DFT results

| compound | space group | system | theory | remark | result | observed |
|---|---|---|---|---|---|---|
| Ba2GeSe4 | Ama2 | -2.4% biaxial strain in the (001) plane, other dimensions held | OFR2 | - | computed direct band gap 2.046 eV | - |
| BeMgCd2Te4 | P-42m | +1.6% biaxial strain in the (001) plane | DFT (r2SCAN) | - | computed direct band gap 1.996 eV | - |
| alpha-SnS | - | - | PBE0-1/3 | - | computed direct band gap 2.774 eV | smallest direct gap = 1.3 eV (orthorhombic, bulk) |
| monoclinic Y$_5$InN$_6$ | P2/m | +2.4% biaxial strain in the (010) plane | DD-RSH-CAM | - | computed direct band gap 1.690 eV | - |
| BeCd2ZnS4 | R3m | +1.2% uniaxial strain along [11-20] | MGGAC | - | computed direct band gap 2.534 eV | - |
| CsMgSbBr6 | P312 | - | DSH | - | computed direct band gap 5.185 eV | - |
| monoclinic BaHBrCl | Pm | +0.5% biaxial strain in the (001) plane | hybrid DFT (HSE06) | - | computed direct band gap 6.293 eV | - |
| KF2H | P63/mmc | - | GW (G0W0 from PBE) | - | computed direct band gap 11.08 eV | - |
| InAl4As2Sb3 | Cm | +2% uniaxial strain along [010] | hybrid DFT (HSE06) | - | computed direct band gap 1.607 eV; total energy per atom referenced to zero strain 2.963 meV/atom; uniaxial stress (tension positive) 1.709 GPa | - |
| Ge3Si | R3m | +1% biaxial strain in the (0001) plane | HSE12 | - | computed direct band gap 1.122 eV; total energy per atom referenced to zero strain 3.000 meV/atom; direction-averaged in-plane stress σ$_{ip}$ (positive for tension) 1.997 GPa | - |
| Ba3GaN3 | P63/m | - | r2SCAN+SOC | - | computed direct band gap 0.733 eV | - |
| monoclinic Mg$_6$TeS$_4$Se | Cm | - | DFT-PBEsol | - | computed direct band gap 2.768 eV | - |
| GaN | - | +2.4% uniaxial strain along [1-100] | DFT (r2SCAN) | - | computed direct band gap 2.156 eV | unstrained GaN (2H, P63mc): band gap = 3.4 eV |
| MgGa2HfO6 | R3 | - | hybrid DFT (HSE06) | - | computed direct band gap 5.475 eV | - |
| tetradymite-type Bi$_2$Te$_2$Se | R$\bar{3}$m | +3% uniaxial strain along [1-100], other dimensions held | optB86b-vdW | doubtful: the gap is so narrow that the bands may be crossed or inverted | computed direct band gap 0.050 eV | unstrained Bi2Te2Se (kawazulite, rhombohedral tetradymite-type, R-3m): band gap = 0.3 eV (single crystal, 295 K, infrared reflectance with Kramers-Kronig analysis) |
| monoclinic AgAlTe$_2$O$_8$ | C2/m | - | r2SCAN50 | - | computed direct band gap 6.430 eV | - |
| trigonal MgHg$_3$S$_4$ | P3m1 | +2.25% shear strain between [1-100] and [0001] | DFT (LDA) | doubtful: the gap is so narrow that the bands may be crossed or inverted | computed direct band gap 0.030 eV | - |
| trigonal Y$_3$LuO$_6$ | P3m1 | - | DFT (r2SCAN) | - | computed direct band gap 5.023 eV | - |
| orthorhombic GePtS$_2$Se$_2$ | Imm2 | on the lattice of SnPtS2Se2 | hybrid DFT (HSE06) | - | computed direct band gap 1.114 eV | - |
| tetragonal Nb$_4$Rh$_4$Ga$_2$BiSb | I$\bar{4}$ | - | hybrid DFT (HSE06) | - | computed direct band gap 0.986 eV | - |
| BeCd2Zn5Se8 | R3m | - | DFT-PBEsol | - | computed direct band gap 0.879 eV | - |
| InGa4Al3As8 | R3m | - | r2SCANh+SOC | - | computed direct band gap 1.202 eV | - |
| tetragonal CaTa$_2$O$_6$ | P4/mmm | - | hybrid DFT (HSE06) | - | computed direct band gap 4.215 eV | - |
| orthorhombic La$_2$SeO$_5$ | Aem2 | - | HSE06+D3(BJ) | - | computed direct band gap 5.039 eV | - |